Compound	Space group	System	measured	Method	Remark	Result
alpha-palladous chloride	-	-	-	r²SCAN+rVV10	-	mean electron effective mass 0.92 electron masses
Zn2P2S6	C2/m	-	-	r²SCAN+rVV10	-	static dielectric constant 13.4
Li5Cu3Co2O10	C2/m, no. 12	-	-	r²SCAN+U	-	density 5.03 g/cm³; energy above competing phases 16 meV/atom
Li10Hf2MoN8	P21, no. 4	-	-	r²SCAN	-	net magnetic moment 0.00 μB per atom
HfTa8	I4/mmm, no. 139	-	-	r²SCAN	-	formation energy 0.04 eV per atom
Ca2AlAsO6	P21/c	-	-	r²SCAN	without LO-TO splitting	highest zone-center phonon frequency 814 cm⁻¹
ZrRuTe	F-43m	-	-	r²SCAN	-	net magnetic moment 0.00 μB per atom
GaAlS3	Cc	-	-	r²SCAN+rVV10, averaged at 300 K	-	mean hole mass 1.64 mₑ
AuSbTe	Pca21	-	-	r²SCAN+D4	-	net magnetic moment 0.00 μB per atom
NpTc3C	Pm-3m	-	-	r²SCAN	-	energy above competing phases 51 meV/atom; states at Fermi level 0.60 per eV per atom
YScAu2Sn2	P-4m2, no. 115	-	-	r²SCAN+rVV10, averaged at 300 K	-	mean hole mass 0.45 mₑ
BaCuScTe3	Cmcm	-	-	a calculation of effective masses (r²SCAN on HSE06+D3's structure, without spin-orbit coupling)	-	hole mass in the lightest direction 0.18 mₑ; hole mass in the heaviest direction 0.69 mₑ; holes' distance to the next band at their edge 0.13 eV; electrons' least distance to the next band, among the states near their edge 0.26 eV; holes' least distance to the next band, among the states near their edge 0.07 eV; mean mass of the heavier carrier in r2SCAN 0.59 mₑ
MnRh3P	P4/nmm, no. 129	-	-	r²SCAN	-	volume 13.9 Å³ per atom
Cs2ZnF4	I4/mmm, no. 139	-	-	r²SCAN	-	volume 18.9 Å³ per atom
TaO3 (tantalum trioxide)	Pm-3m, no. 221	-	-	r²SCAN	-	calculated band gap 0.00 eV
I-copper tungsten selenide	-	-	-	r²SCAN	-	mean electron effective mass 1.35 electron masses
ScOBr (scandium oxide bromide)	Pmmn, no. 59	-	-	r²SCAN, averaged at 300 K	-	mean hole mass 1.69 mₑ
NaAlS2	Pna21, no. 33	-	-	r²SCAN, of the electrons alone, at long wavelengths	-	birefringence 0.008; refractive index 1.945
KBrCl2	Pbca, no. 61	-	-	r²SCAN+rVV10	-	change of the mean refractive index with pressure 59.09 10⁻³ per GPa; largest acousto-optic figure of merit for longitudinal sound 128.86 10⁻¹⁵ s³/kg; largest Brillouin figure n⁷p²/ρv 1498.8 10⁻⁹ m² s/kg
Ca2Pd	Pnma, no. 62	-	-	GGA-PBEsol	-	net magnetic moment 0.00 μB per atom
AgSn5Sb3P	R3m, no. 160	-	-	r²SCAN+rVV10	-	formation energy 0.05 eV per atom
SrTl	Pm-3m, no. 221	-	-	LDA	-	density 7.86 g/cm³; states at Fermi level 0.55 per eV per atom
NaB6	Pm-3m, no. 221	-	-	GGA-PBEsol	-	rise of pressure for each kelvin at fixed volume and 300 K by PBEsol 1.98 MPa/K
Ca4In2N	I41/amd, no. 141	-	Ca4In2N (tetragonal): density = 3.82 g/cm³ (X-ray density from lattice parameters)	r²SCAN+rVV10	-	density 3.90 g/cm³; energy above competing phases -37 meV/atom; cohesive energy 3.52 eV/atom; states at Fermi level 0.28 per eV per atom
Hf2In5	P4/mbm, no. 127	-	-	r²SCAN	-	volume 23.2 Å³ per atom
Y3InSb4O16	P2, no. 3	-	-	HSE	-	calculated band gap 4.04 eV
BaRhN	P4/mmm, no. 123	wavelength: 633, thickness: 10	-	r²SCAN+D3, from the optical spectrum	-	plasma energy of the free electrons 5.11 eV
KTaS2	R-3m	-	-	r²SCAN	-	density 5.79 g/cm³; energy above competing phases 202 meV/atom; cohesive energy 4.85 eV/atom; states at Fermi level 0.37 per eV per atom
YbGaAl	P63mc, no. 186	-	-	r²SCAN	-	net magnetic moment 0.00 μB per atom
TiMoRe	P-3m1, no. 164	-	-	r²SCAN, from the optical spectrum	-	plasma energy of the free electrons 6.16 eV
Li2GeF6 (lithium hexafluorogermanate)	P321, no. 150	-	volume = 10.48 Å³/atom (diffraction)	r²SCAN	-	volume 10.3 Å³ per atom
BiThTe	P4/nmm	-	-	GGA-PBEsol	-	resistivity at 300 K of a square wire 8 nm wide 30.0 μΩ cm